Calculated properties

According to DFT (PBEsol), rhombohedral Ir₈SiO₁₅ (R3) (pair in the close arrangement) has a lattice parameter a of 14.21 Å, a c-axis lattice parameter of 8.277 Å and a d_min(Si–Si) of 2.476 Å.
At the r2SCAN meta-GGA level, a (112̄0)-oriented trigonal HfTi₃As₂P₂ surface (P3m1) (3.6 Å thick layer) shows a work function of 4.9 eV.
According to r2SCAN meta-GGA, monoclinic AuHgS (C2/m) has a lattice parameter a of 6.461 Å, a cell length b of 7.014 Å, a c-axis lattice parameter of 7.308 Å, a calculated density of 9.528 g/cm³, a mean nearest-neighbour (NN) spacing of 2.363 Å and a β angle of the conventional unit cell of 115.3 deg.
According to r2SCAN+rVV10+SOC, Si substituting for Sb in Cs2TlSb (Imm2) (1 in 9) (remark: doubtful: it includes the strain energy of another functional's geometry) has a substitution energy of 2.0 eV.
At the DFT (PBEsol) level, a substitutional Ge impurity at the As site (next to 4 Al) in trigonal InAl₃As₂Sb₂ (P3m1) (1 out of 8) shows a substitution energy of 0.9 eV.
According to HSE06 hybrid DFT, monoclinic NaScAs₂O₇ (C2) has an electron effective mass of 0.52 mₑ.
At the MACE-MPA-0 (machine-learned potential) level, tetragonal perovskite potassium metaniobate shows an average volume per atom of 14 Å³ per atom. When it is measured, the volume is 12.98 Å³/atom (diffraction).
According to HSE06 hybrid DFT, monoclinic Y₃Sc₄AlN₈ (P2) has a computed max. energy gap near EF of 1.153 eV and a computed highest occupied to lowest unoccupied eigenvalue gap of 1.153 eV.
At the DFT-LDA level, a film with its surfaces parallel to the (001) planes of Pd₄Ni (slab thickness ca. 9 Å, Miller indices {100} in the underlying cubic lattice, Pt substitution at the outermost Pd positions) shows a density of electronic states g(E) within roughly 0.2 eV on either side of the Fermi level of 1.886 states/eV per atom, a spin polarization near EF of -22.42 % and a maximum atom-resolved spin moment of 0.736 μ_B.
According to DFT (PBEsol), a (101̄0)-oriented hexagonal Ti₄Ir₃ surface (P6₃/m) (12.9 Å thick layer) has a computed E_gap of 0.0 eV.
According to DFT-LDA, Al2Si2P3Br3 (P31m) (remark: doubtful: it includes the strain energy of another functional's geometry) has a ΔHf of -0.5 eV atom⁻¹.
According to mBEEF, a neutral Ir-on-Zr antisite defect in cubic Mg₃ZrIr₄ (Im3̄m) (supercell of 32 atoms) has a density of electronic states g(E) within roughly 0.4 eV on either side of the Fermi level of 0.475 states/eV per atom.
At the r2SCAN meta-GGA level, a (010)-oriented monoclinic SrCuBiS₃ surface (P2₁/m) (7.9 Å thick layer) shows a mean nearest-neighbour (NN) spacing of 2.506 Å, a film thickness t from the outermost nuclear positions of 6.435 Å and a minimum nearest-neighbour distance of 2.251 Å.
At the HISS level, gadolinium titanate pyrochlore shows a computed max. energy gap near EF of 5.311 eV, a computed highest occupied to lowest unoccupied eigenvalue gap of 5.311 eV and a maximum atom-resolved spin moment of 6.905 μ_B. Measurements on it find a band gap of 3.5 eV (cubic pyrochlore) and an ordered moment of 1.9 μB (pyrochlore, for Gd, 0.25 K, less ordered Gd sublattice (1/4 of sites), 4-k model, neutron diffraction).
According to DFT (PBEsol), orthorhombic TaPt₂Ni (Pmmn) has a minimum optical phonon frequency ω_min at the Γ point (imaginary modes negative) of 92.41 cm^-1.
According to DFT (PBEsol), Tl4InBr5 (I4/m) has an elastic Debye temperature θD of 108.9 K.
At the HSE06 hybrid DFT level, Sn substituting for Sb in YScSb2 (R-3m) (1 in 14) shows a density of electronic states g(E) within roughly 0.4 eV on either side of the Fermi level of 0.155 states/eV per atom.
According to r2SCAN+D4, a neutral As vacancy (next to 4 Al) in Ga2Al4As3Sb3 (P3m1) (48-atom cell, from the pure elements) has a formation energy of 4.1 eV.
According to DFT (PBEsol), a substitutional Lu impurity at the Ba site in cubic BaSi₂ (barium silicide) (P4₃32) (1 out of 8) has a lattice parameter a of 6.597 Å, an average distance from the dopant site to its 8 nearest neighbors of 3.163 Å and an atomic volume change ΔΩ/Ω0 of -2.966 %.
At the BEEF-vdW level, a substitutional P impurity at the O site (site 2 of 8) in monoclinic Hf₃ZrO₈ (Pm) (1 out of 16) shows a total spin moment ms of the cell of 0.998 μ_B and a maximum atom-resolved spin moment of 0.274 μ_B.
According to PET-OMat-S (machine-learned potential), the (11-20) surface of Sr2PdAl (R3m) (4.4 Å film) has a γ_surf of 0.5 J m⁻².
According to r2SCAN meta-GGA, orthorhombic Sc₄PSeS₂ (Imma) has a ΔHf of -2.0 eV atom⁻¹.
At the r2SCAN meta-GGA level, a neutral vacancy on the Ni sublattice (next to 3 As) in hexagonal La₂Ni₂AsP (P6̄m2) (supercell of 24 atoms) shows a density of electronic states g(E) within roughly 0.4 eV on either side of the Fermi level of 0.477 states/eV per atom.
At the PET-OMAD-S (machine-learned potential) level, a (100)-oriented tetragonal LaPtAlSi₂ surface (I4mm) (13.0 Å thick layer) shows a γ_surf of 1.0 J m⁻².
At the r2SCAN meta-GGA level, Fe substituting for Ir in D019 WIr3 (P63/mmc) (1 in 18) shows a substitution energy of 0.4 eV.
According to r2SCAN meta-GGA, a substitutional La impurity at the Mo site in wolframite-type nickel(II) molybdate (P2/c) (1 out of 4) (remark: not the ground state) has a lattice parameter a of 4.572 Å, a cell length b of 5.528 Å, a c-axis lattice parameter of 5.175 Å, an average distance from the dopant site to its 6 nearest neighbors of 2.358 Å and an atomic volume change ΔΩ/Ω0 of 3.666 %.
At the WC level, a (100)-oriented tetragonal Au₇CuAl₂ surface (I4/mmm) (8.3 Å thick layer) shows a work function of 4.7 eV.
At the DFT (PBEsol) level, a neutral H interstitial in La8GeSe7 (I4/mmm) (32-atom cell) shows a density of electronic states g(E) within roughly 0.4 eV on either side of the Fermi level of 0.512 states/eV per atom.
At the DFT (PBEsol) level, a film with its surfaces parallel to the (100) planes of CuGa₂AsTe₂ (thickness ≈ 10 Å, indices referred to the ordered cell, Bi substituted for the outermost As) shows an E_vac − E_VBM of 3.9 eV.
According to HSE06 hybrid DFT, monoclinic Y₂Sc₅N₇ (C2/m) has a lattice parameter a of 10.31 Å, a cell length b of 4.630 Å, a c-axis lattice parameter of 7.272 Å, a calculated density of 4.836 g/cm³, a mean nearest-neighbour (NN) spacing of 2.235 Å and a β angle of the conventional unit cell of 98.04 deg.
At the mBEEF level, a substitutional Mo impurity at the Bi site (site 2 of 3) in trigonal Bi₃Te₂Se (P3̄m1) (1 out of 18) shows a total spin moment ms of the cell of 2.999 μ_B and a maximum atom-resolved spin moment of 2.477 μ_B.
At the DFT (PBEsol) level, a neutral Cu vacancy (site 2 of 2) in ScCu4In3O8 (P2/m) (32-atom cell, from the pure elements) (remark: doubtful) shows a formation energy of 1.2 eV.